DFT results

We ran DFT (r2SCAN) on strontium palladium copper arsenide (Sr2PdCuAs4) (Amm2, no. 38) and found that its elastic modulus c11 is 119 GPa, its elastic modulus c12 is 49.3 GPa, its elastic modulus c13 is 53.4 GPa, its elastic modulus c22 is 102 GPa, its elastic modulus c23 is 52.8 GPa and its elastic modulus c33 is 126 GPa.

When C12H12CuN2O6 (Cc, no. 9) is calculated with r2SCAN+rVV10 shifted to the HSE06 gap, the principal refractive index at 589 nm (axis inclined 30° to c) is 1.66, the real part of the refractive index at 589 nm with the electric field 36° off the a axis is 1.70 and the refractive index at 589 nm for light polarized along b is 1.74.

We ran hybrid DFT (HSE06) on BaSi2 (P4332) and found that its calculated minimum direct band gap is 0.37 eV, its calculated E_g (with SOC) is 0.36 eV and its calculated E_g^dir (with SOC) is 0.36 eV. In experiments on BaSi2 (Pnma), the smallest direct gap is 1.39 eV (film, 500 nm, 295 K, direct absorption edge from photocurrent spectrum). In experiments on BaSi2 (phase not stated), the band gap is 1.3 eV (approximate value).

We ran DFT (r2SCAN) on AuY4CSb (Cmcm, no. 63) and found that its orbital-resolved DOS at E_F for Y 4d (eV⁻¹ per Y atom) is 0.38, its orbital-resolved DOS at E_F for Au 5d (eV⁻¹ per Au atom) is 0.046, its orbital-resolved DOS at E_F for C 2p (eV⁻¹ per C atom) is 0.047, its orbital-resolved DOS at E_F for Sb 5s (eV⁻¹ per Sb atom) is 0.003 and its orbital-resolved DOS at E_F for Sb 5p (eV⁻¹ per Sb atom) is 0.059.